Calculated properties

formula  space group  case  functional  theoretical smallest direct gap [eV]  observed
Ge2SSe  Pmc2_1  -  HSE06@PBE  1.720  Ge2SSe (alloy, Pnma): smallest direct gap = 1.38 eV (polarised absorption and photoreflectance)
AuHO2  Pmn2_1  freestanding sheet, 3 layers  HSE06@PBE  3.079  -
zirconium disulphide  P2_1/c  (010) face, 9.5 Å film  PBEsol  1.037  -
dicopper sulfide  P4_32_12  (001) face, 10.4 Å film  HSE06  2.186  Cu2S (γ): smallest direct gap = 1.83 eV (film, 300 K, transmission and reflection)